First-principles data

## K3Ag2AuAs2 [C2/m], +1.2% biaxial strain in the (001) plane
HSE06 hybrid DFT results
calculated band gap: 1.6 eV

## TaAg2Al5 [I4/mmm]
AM05 results
density of states within about 0.2 eV of the Fermi level: 0.318 states/eV per atom

## Sr2Mn3Sb2O2 [I4/mmm], no spin
r2SCAN meta-GGA results
volume: 18 Å³ per atom

## BaLaMn2S5 [P4/mmm], +1.5% biaxial strain in the (001) plane
HSE06 hybrid DFT results
largest spin moment on one atom: 4.200 μB

## VRh3 [Pm-3m], +1.6% biaxial strain in the (001) plane, other dimensions held
HSE06 hybrid DFT results
mean Fermi velocity: 7.212 10⁵ m/s

## Y2HfCu6 [P6/mmm]
MN15-L results
density of states within about 0.2 eV of the Fermi level: 0.716 states/eV per atom

## Ca2BiPO6 [Cmc2_1]
DD-RSH-CAM results
calculated band gap: 6.1 eV

## C4H7I2NTe2 [Cc]
r2SCAN meta-GGA results
remark: doubtful
mean electron effective mass: 2.61 electron masses

## periclase (MgO)
r2SCAN meta-GGA results
density: 3.627 g/cm³
mean distance to the nearest neighbour: 2.097 Å
lattice constant a: 4.195 Å
mean distance from the Mg site to its 4 nearest neighbours: 2.097 Å
expt.: density 3.58 g/cm³ (Irtran 5), a = 4.2 Å (periclase, fully sintered)

## MgLa2ZrO6 [R-3], +1.5% biaxial strain in the (0001) plane
r2SCAN meta-GGA results
volume: 13 Å³ per atom

## γ-Ba4Ta2O9 [P6_3/m]
r2SCAN meta-GGA results
calculated band gap: 4.6 eV

## Ti4Au3 [I4/mmm]
MACE-MPA-0 (machine-learned potential) results
bulk modulus: 146 GPa

## CsBe4As3 [P4/mmm]
DFT (PBEsol) results
formation energy: -0.3 eV per atom

## Co5Ir [P4/mmm], -0.5% biaxial strain in the (001) plane
MACE-MPA-0 (machine-learned potential) results
volume: 12 Å³ per atom

## LiVSe2 [R3m]
r2SCAN meta-GGA results
calculated smallest direct gap: 0.704 eV

## NaCl-type InSb, at 1 GPa
vdW-DF-C09 results
bulk modulus: 61 GPa
expt.: InSb (F-43m) at ambient pressure: bulk modulus 48.1 GPa (single crystal, 0 K, ultrasonic pulses)